Calculated properties

When Ta3NbPt (Cm) is calculated with DFT (PBEsol), the volume is 17.0 Å³/atom.

When Li₂MgIr₃Ni₃Ga₃ (Imm2, #44) is calculated with DFT (PBEsol), the volume is 12.4 Å³/atom.

When Ir4Bi4TeSe3 (R3) is calculated with hybrid DFT (HSE06), the volume is 21.5 Å³/atom.

As measured, Cl (Cmce) at ambient pressure has a volume of 28.35 Å³/atom (100 K, diffraction). We ran DFT (LDA) on Cl (chlorine) (P2₁/c, #14) (at 3 GPa) and found that its volume is 20.1 Å³/atom.

When Ru₂SiP (P4/mmm, #123) is calculated with PET-MAD-S 1.6 (machine-learned potential), the volume is 12.4 Å³/atom.

As measured, unstrained PdTe (P63/mmc) has a volume of 21.17 Å³/atom (diffraction). When kotulskite (PdTe) (P63/mmc) (-1.2% uniaxial strain along [1-100]) is calculated with DFT (r2SCAN), the volume is 21.7 Å³/atom.

We ran MS2 on Al₂AsSb (P-4m2, #115) (-1% uniaxial strain along [110]) and found that its volume is 25.9 Å³/atom.

When BaAl₂SiSe₆ (P1, #1) is calculated with DFT (r2SCAN), the volume is 26.9 Å³/atom.

When La₃FeSb (P4mm, #99) is calculated with DFT (PBEsol), the volume is 27.4 Å³/atom.

We ran DFT (PBEsol) on Ga₃PAs₂ (P3m1, #156) and found that its volume is 21.8 Å³/atom.

When CdZn₂Se₃ (P3m1, #156) (at 1.5 GPa) is calculated with HISS, the volume is 24.0 Å³/atom.

We ran DFT (r2SCAN) on Na3TaS4 (I-42m) and found that its volume is 28.1 Å³/atom.

When Ta₄W₃Al (Pmmm, #47) is calculated with r2SCAN+SOC, the volume is 16.8 Å³/atom.

We ran r2SCAN+SOC on LaGeAl₃ (I4mm, #107) and found that its volume is 20.7 Å³/atom.

When unstrained SrCl2 (Fm-3m) is measured, the volume is 28.30 Å³/atom (diffraction). We ran MACE-MPA-0+D3(BJ) (machine-learned potential) on fluorite-type SrCl2 (Fm-3m) (-0.8% uniaxial strain along [110]) and found that its volume is 28.0 Å³/atom.

When Mg₇In (Fm-3m, #225) is calculated with SOGGA, the volume is 22.4 Å³/atom.